{"formula": "hexagonal ordered Hf0.375Zr0.625N", "sg": "P-6m2, #187", "xc": "r2SCAN", "cell volume per atom [Å³ per atom]": 11.9}
{"formula": "trigonal Zr2GeSiO8", "sg": "P3m1, #156", "xc": "MACE-MPA-0 (machine-learned potential)", "cell volume per atom [Å³ per atom]": 24.6}
{"formula": "Ga6AsN5", "sg": "P31m", "case": "-1.2% biaxial strain in the (0001) plane", "xc": "PBEsol", "cell volume per atom [Å³ per atom]": 12.6}
{"formula": "monoclinic In4Al2N4AsP", "sg": "Cm, #8", "case": "uniaxial strain ε = +3% along [010]", "xc": "LDA", "cell volume per atom [Å³ per atom]": 16.9}
{"formula": "orthorhombic aluminum orthotantalate (AlTaO4)", "sg": "Cmc21, #36", "case": "at 10 gigapascals", "xc": "PBEsol", "cell volume per atom [Å³ per atom]": 11.1, "experiment": "AlTaO4 (C2/m) at ambient pressure: volume = 11.73 Å³/atom (diffraction)"}
{"formula": "rhombohedral aluminium oxide (Al2O3)", "sg": "R3m, #160", "xc": "PBEsol", "cell volume per atom [Å³ per atom]": 9.1, "experiment": "Al2O3 (R-3c): volume = 8.48 Å³/atom (diffraction)"}
{"formula": "trigonal caesium antimony bromide", "case": "uniaxial strain ε = +1% along [1-100]", "xc": "PBE", "cell volume per atom [Å³ per atom]": 41.1, "experiment": "unstrained Cs3Sb2Br9 (P-3m1): volume = 37.80 Å³/atom (diffraction)"}
{"formula": "rhombohedral indium aluminum oxide (InAlO3)", "sg": "R32, #155", "xc": "PET-MAD-S 1.6 (machine-learned potential)", "cell volume per atom [Å³ per atom]": 10.5}